{"compound": "Sn3Ti3P8", "space_group": "P-6, #174", "system": "pressurized to 1 GPa", "method": "DFT (PBEsol)", "electronic DOS in a window of about ±0.4 eV centered on the Fermi energy [states/eV per atom]": 0.339}
{"compound": "HgGeMgO3", "space_group": "Pmm2, #25", "system": "pressurized to 12 GPa", "method": "SCAN", "remark": "doubtful", "electronic DOS in a window of about ±0.4 eV centered on the Fermi energy [states/eV per atom]": 0.053}
{"compound": "Ti2Pd3", "space_group": "Cmcm, #63", "method": "TPSS", "remark": "doubtful: the average over energy may be far from the value at the Fermi level itself, and can even change the other way", "electronic DOS in a window of about ±0.4 eV centered on the Fermi energy [states/eV per atom]": 0.881}
{"compound": "ReBiO4", "space_group": "Cmcm", "method": "DFT (PBEsol)", "electronic DOS in a window of about ±0.4 eV centered on the Fermi energy [states/eV per atom]": 0.233}
{"compound": "Fe3GaC", "space_group": "Pm-3m, #221", "system": "spin polarization neglected", "method": "DFT (PBE)", "remark": "doubtful", "electronic DOS in a window of about ±0.4 eV centered on the Fermi energy [states/eV per atom]": 1.203}
{"compound": "ordered Zr0.5Ti0.5Si0.5Ge0.5", "space_group": "Pm, #6", "method": "DFT (PBEsol)", "electronic DOS in a window of about ±0.4 eV centered on the Fermi energy [states/eV per atom]": 0.407}
{"compound": "ZrMnSn2", "space_group": "Pmm2, #25", "system": "ferromagnetic (010) sheets with alternating magnetization", "method": "DFT (PBEsol)", "electronic DOS in a window of about ±0.4 eV centered on the Fermi energy [states/eV per atom]": 0.714, "largest local spin magnetic moment μ_spin [μB]": 3.123, "energy relative to the FM-initialized state [meV per Mn atom]": 26.61}
{"compound": "Ni", "space_group": "Fm-3m", "system": "spins ferromagnetic", "method": "optB88-vdW", "electronic DOS in a window of about ±0.4 eV centered on the Fermi energy [states/eV per atom]": 1.513, "spin polarization ratio near the Fermi energy [%]": -63.87, "largest local spin magnetic moment μ_spin [μB]": 0.607, "measured": "Ni (Fm-3m): ordered moment 0.62 μB (for Ni, neutron scattering)"}
{"compound": "Hf4Co7Ge6", "space_group": "Im-3m, #229", "system": "(110) in-plane biaxial strain of +0.75%", "method": "DFT (PBE)", "electronic DOS in a window of about ±0.4 eV centered on the Fermi energy [states/eV per atom]": 0.487, "E(ε) − E(0) [meV atom⁻¹]": 1.453}
{"compound": "Mo3ReS8", "space_group": "P-6m2", "system": "at 1.5 GPa", "method": "DFT-LDA", "electronic DOS in a window of about ±0.4 eV centered on the Fermi energy [states/eV per atom]": 0.253}
{"compound": "IrCoNi2Si8", "space_group": "Cm, #8", "method": "DFT (PBE)", "electronic DOS in a window of about ±0.4 eV centered on the Fermi energy [states/eV per atom]": 0.210}
{"compound": "tetragonal EuTiO3", "method": "r2SCAN meta-GGA", "remark": "doubtful", "electronic DOS in a window of about ±0.4 eV centered on the Fermi energy [states/eV per atom]": 0.809, "spin polarization ratio near the Fermi energy [%]": 74.73}
{"compound": "Hf2ZrNbO8", "space_group": "P2, #3", "method": "r2SCAN meta-GGA", "remark": "doubtful", "electronic DOS in a window of about ±0.4 eV centered on the Fermi energy [states/eV per atom]": 0.325}
{"compound": "ordered HfW0.5Mo1.5N3", "space_group": "P3m1, #156", "system": "(0001) in-plane biaxial strain of -1.5%", "method": "r2SCAN meta-GGA", "electronic DOS in a window of about ±0.4 eV centered on the Fermi energy [states/eV per atom]": 0.329, "E(ε) − E(0) [meV atom⁻¹]": 9.196, "average in-plane stress (tensile positive) [GPa]": -9.562}
{"compound": "WTiV2O8", "space_group": "Pm, #6", "method": "RPBE", "electronic DOS in a window of about ±0.4 eV centered on the Fermi energy [states/eV per atom]": 0.374, "spin polarization ratio near the Fermi energy [%]": 73.33, "largest local spin magnetic moment μ_spin [μB]": 1.531}
{"compound": "TaWMo2Ge4Si4", "space_group": "Imm2, #44", "system": "pressurized to 10 GPa", "method": "DFT (PBE)", "electronic DOS in a window of about ±0.4 eV centered on the Fermi energy [states/eV per atom]": 0.277}
{"compound": "Ru3IrO8", "space_group": "Cmmm", "method": "DFT (PBE)", "electronic DOS in a window of about ±0.4 eV centered on the Fermi energy [states/eV per atom]": 0.579, "G_H [GPa]": 100.1, "isotropic Young's modulus in the Voigt–Reuss–Hill (VRH) scheme [GPa]": 266.2, "ν (Hill average)": 0.330, "longitudinal sound speed in the polycrystalline material [km/s]": 6.997, "S-wave velocity of the polycrystalline material [km/s]": 3.527}
{"compound": "RuWO5", "space_group": "P4/nmm", "method": "DFT (PBEsol)", "electronic DOS in a window of about ±0.4 eV centered on the Fermi energy [states/eV per atom]": 0.354, "spin polarization ratio near the Fermi energy [%]": -10.14, "largest local spin magnetic moment μ_spin [μB]": 0.080, "relative energy E_rel (reference: I4mm ordering) [meV atom⁻¹]": -61.16}
{"compound": "VNb2TaO8", "space_group": "Cmm2, #35", "system": "(001) in-plane biaxial strain of -1.5%", "method": "r2SCAN meta-GGA", "electronic DOS in a window of about ±0.4 eV centered on the Fermi energy [states/eV per atom]": 0.311, "spin polarization ratio near the Fermi energy [%]": 75.73, "largest local spin magnetic moment μ_spin [μB]": 2.295, "E(ε) − E(0) [meV atom⁻¹]": 5.904, "average in-plane stress (tensile positive) [GPa]": -5.254}
{"compound": "RuZrMo4N6", "space_group": "P3m1", "system": "+2% uniaxial strain along [1-100], other dimensions held", "method": "DFT (PBEsol)", "electronic DOS in a window of about ±0.4 eV centered on the Fermi energy [states/eV per atom]": 0.559}
{"compound": "TiNbN2", "space_group": "P2/m, #10", "method": "DFT-LDA", "electronic DOS in a window of about ±0.4 eV centered on the Fermi energy [states/eV per atom]": 0.414}
{"compound": "MgCo6Ge3Si3", "space_group": "P-6m2", "system": "at 1.5 GPa", "method": "optB88-vdW", "electronic DOS in a window of about ±0.4 eV centered on the Fermi energy [states/eV per atom]": 0.513}
{"compound": "NbWMo2S8", "space_group": "Imm2, #44", "system": "+1% equibiaxial strain in (010), other strain components zero", "method": "PBE+D3(BJ)", "electronic DOS in a window of about ±0.4 eV centered on the Fermi energy [states/eV per atom]": 0.227, "E(ε) − E(0) [meV atom⁻¹]": 2.999, "average in-plane stress (tensile positive) [GPa]": 2.663}
{"compound": "In2Sc4N3Sb3", "space_group": "P3m1", "system": "on the lattice of In2Al4N3Sb3", "method": "r²SCAN+rVV10", "electronic DOS in a window of about ±0.4 eV centered on the Fermi energy [states/eV per atom]": 0.348}
{"compound": "ordered Hf0.25Ti0.75Si", "space_group": "P2_1/m, #11", "system": "P21/m atomic arrangement with 30% mixed pairs", "method": "RPBE", "electronic DOS in a window of about ±0.4 eV centered on the Fermi energy [states/eV per atom]": 0.391}
{"compound": "L10 MnPd", "space_group": "P4/mmm, #123", "method": "WC", "electronic DOS in a window of about ±0.4 eV centered on the Fermi energy [states/eV per atom]": 0.481, "largest local spin magnetic moment μ_spin [μB]": 3.811, "measured": "MnPd (CuAuI type, P4/mmm): ordered moment 4.4 μB (for Mn, 298 K, neutron diffraction)"}
{"compound": "NbTiSi4", "space_group": "C2/m, #12", "system": "(001) in-plane biaxial strain of -0.75%", "method": "rSCAN", "electronic DOS in a window of about ±0.4 eV centered on the Fermi energy [states/eV per atom]": 0.364}
{"compound": "Li2Fe3NbO8", "space_group": "R-3m, #166", "method": "WC", "remark": "not the ground state", "electronic DOS in a window of about ±0.4 eV centered on the Fermi energy [states/eV per atom]": 0.360, "spin polarization ratio near the Fermi energy [%]": 0.49, "largest local spin magnetic moment μ_spin [μB]": 3.635}
{"compound": "Mo3VS8", "space_group": "Imm2, #44", "system": "[100], [001] shear strain component = +4.5%", "method": "vdW-DF", "electronic DOS in a window of about ±0.4 eV centered on the Fermi energy [states/eV per atom]": 0.245}
{"compound": "Ir5B4", "space_group": "P6_3/mmc, #194", "system": "(0001) in-plane biaxial strain of +3%", "method": "LDA (VWN)", "electronic DOS in a window of about ±0.4 eV centered on the Fermi energy [states/eV per atom]": 0.409}
{"compound": "Pt4Na7Sb", "space_group": "R3, #146", "method": "DFT (PBEsol)", "electronic DOS in a window of about ±0.4 eV centered on the Fermi energy [states/eV per atom]": 0.327}
{"compound": "TaW3S6Te2", "space_group": "P-6m2, #187", "system": "(0001) in-plane biaxial strain of +1.5%", "method": "PBE+D3(BJ)", "remark": "doubtful", "electronic DOS in a window of about ±0.4 eV centered on the Fermi energy [states/eV per atom]": 0.230}